* BiF<sub>6</sub>In in P3: SevenNet-l3i5 (machine-learned potential) (remark: doubtful: it relaxed to a cell whose proportions differ from the given one's by over 8%) incompressibility 12 GPa
* Ag<sub>2</sub>CuFrS<sub>2</sub> in C2/m: HSE06 formation energy -0.6 eV atom⁻¹
* F<sub>11</sub>O<sub>5</sub>Sb<sub>7</sub> in C2: CAM-B3LYP calculated lowest direct bandgap 7.846 eV
* Ga<sub>2</sub>SeTe in P3m1, P3m1 site ordering, fraction of unlike pairs = 33%: MACE-MPA-0+D3(BJ) (machine-learned potential) formation energy -0.4 eV atom⁻¹
* PdSi2 in I4/mmm: LDA (remark: doubtful: it includes the strain energy of another functional's geometry) structural energy difference relative to the C2/m form 232.2 meV per atom
* hexagonal diamond Si in P63/mmc: LDA mean atomic volume 20 Å³ per atom [measured: Si (Fd-3m): volume 20.02 Å³/atom (298 K, diffraction)]
* CuKMgO<sub>2</sub> in P2/c: r2SCAN electron effective mass m* 0.91 m_0
* BiGeSe<sub>3</sub> in R-3: B1WC calculated lowest direct bandgap 1.046 eV
* Se<sub>4</sub>Te<sub>2</sub>VW<sub>2</sub> in P3m1, using the TaW<sub>2</sub>Se<sub>4</sub>Te<sub>2</sub> cell parameters: HSE06 largest on-site spin moment 1.312 μ_B
* AlRu<sub>6</sub>Ti<sub>5</sub> in Immm: r2SCAN lattice constant a 4.311 Å, cell parameter along the b axis 6.115 Å, lattice parameter c 12.95 Å, mass per unit volume 8.492 g/cm³, ⟨d<sub>NN</sub>⟩ 2.619 Å
* TlAu2PO4 in I-42m: revTPSS electron effective mass m* 0.46 m_0
* Al<sub>6</sub>CuNi<sub>2</sub> in Immm: HSE06 calculated bandgap 0.0 eV
* weberite-type La<sub>3</sub>NbO<sub>7</sub> in Pnma: HSE06 lattice constant a 7.741 Å, cell parameter along the b axis 11.10 Å, lattice parameter c 7.737 Å, mass per unit volume 6.209 g/cm³, ⟨d<sub>NN</sub>⟩ 2.150 Å [measured: a = 7.747, b = 11.149, c = 7.611 Å (diffraction, on the paper's own axes)]
* O<sub>5</sub>V<sub>2</sub> in Pbam, +1.5% shear, axes [010] and [001]: PBEsol (remark: doubtful: it relaxed to a cell whose proportions differ from the given one's by over 8%) electron effective mass m* 0.89 m_0
* Al<sub>5</sub>CdSr<sub>4</sub> in Amm2: r2SCAN incompressibility 33 GPa
* Co<sub>3</sub>FePd<sub>3</sub> in Imm2, at 4 gigapascals: PBEsol lattice constant a 2.624 Å, cell parameter along the b axis 3.521 Å, lattice parameter c 18.59 Å, mass per unit volume 10.67 g/cm³, ⟨d<sub>NN</sub>⟩ 2.474 Å, smallest first-neighbour distance of cobalt 2.340 Å
* Nb<sub>2</sub>O<sub>5</sub> in C2/m: HSE06 smallest first-neighbour distance of oxygen 1.805 Å, largest O–ligand distance in the first coordination shell 1.898 Å
* Co<sub>6</sub>Pt<sub>3</sub>Rh in P3m1: PBEsol mass per unit volume 13.88 g/cm³, ⟨d<sub>NN</sub>⟩ 2.510 Å, lattice constant a 2.635 Å, lattice parameter c 20.73 Å, average of the 12 shortest interatomic distances from the Pt site 2.644 Å
* WAg2Co in Cmcm: PBEsol density of states N(E) averaged over approximately E<sub>F</sub> ± 0.2 eV 0.951 states/eV per atom
* Al<sub>5</sub>W in R32, (10-10) biaxial strain, ε<sub>∥</sub> = +2%, ε<sub>⊥</sub> = 0: HSE06 calculated bandgap 0.0 eV
* As<sub>3</sub>Ga<sub>4</sub>P<sub>5</sub>Sb<sub>4</sub> in Pmm2: r²SCAN+rVV10 (remark: doubtful: it includes the strain energy of another functional's geometry) formation energy 0.0 eV atom⁻¹
* PtSiTa in F-43m: PET-OMat-S (machine-learned potential) formation energy -0.3 eV atom⁻¹
* Mo<sub>2</sub>O<sub>6</sub>TiV in R3: mBEEF (remark: doubtful: it includes the strain energy of another functional's geometry) formation energy -2.2 eV atom⁻¹
* COS in R3m, at 3 GPa: r²SCAN+D3(BJ) (remark: without LO-TO splitting) highest Γ-point phonon frequency 2049 cm-1 [measured: COS (R3m): highest zone-centre phonon 2004 cm⁻¹ (film, 65 K, infrared transmission at normal incidence)]